Simulation summary

Task: estimate the r²SCAN+rVV10 result for trigonal CaIr2P2 (P3221, no. 154).
Answer: calculated E_gap 0.50 eV

Task: estimate the r²SCAN result for KTbTe2 (R-3m).
Answer: shear modulus 19 GPa and tensile modulus 48 GPa

Task: estimate the r²SCAN result for trigonal Sr24Hf5TiO36(11-20) (P-3, no. 147).
Answer: surface formation energy 0.86 J m⁻²

Task: estimate the r²SCAN result for rhombohedral K3SbSeS3 (R3c, no. 161).
Answer: magnetic moment per atom 0.00 μB/atom

Q: What does r²SCAN give for tetragonal PrHfPd6(112) (P4/mmm, no. 123)?
A: The surface formation energy is 1.58 J m⁻².

Q: What does r²SCAN give for CoNiAs2 (P-3m1)?
A: The K0 is 152 GPa.

Q: What does r²SCAN give for π-phase Mg3FeAl9Si5?
A: The mean atomic volume is 16.4 Å^3/atom.
In experiments on it, the volume is 16.80 Å³/atom (diffraction).

Task: estimate the the study of doping limits (r²SCAN, against HSE06's band edges) result for stannite CuZn2InSe4.
Answer: n-type doping limit (E_CBM − EF) 0.17 eV and p-type Fermi level limit above Ev 0.30 eV

Task: estimate the r²SCAN+rVV10 result for tetragonal Li2HgSnTe4 (I-42m, no. 121).
Answer: ΔHf -0.55 eV per atom

Task: estimate the the study of a defect in DD-RSH-CAM (with r²SCAN+rVV10's lattice and size correction) result for the point defect O(i) in orthorhombic SiAs2 (Pbam, no. 55).
Answer: defect acceptor level above the VBM (DD-RSH-CAM) 1.46 eV and DD-RSH-CAM energy separation between the deepest defect level and the nearer of the VBM and CBM 0.13 eV

Task: estimate the the study of a defect (r²SCAN, against HSE06's band edges) result for Ta on Bi's site in BiNbO4 (P-1).
Answer: ΔEf of the defect at midgap under optimal growth conditions for its formation -0.02 eV

Task: estimate the HSE result for orthorhombic CuTaS3 (Pnma, no. 62).
Answer: calculated Eg^dir 1.15 eV and calculated Eg^SOC 1.13 eV
Measurements on CuTaS3 (Pnma) find an optical gap of 1.0 eV (roughly, at an unstated temperature, by diffuse reflectance, on a powder).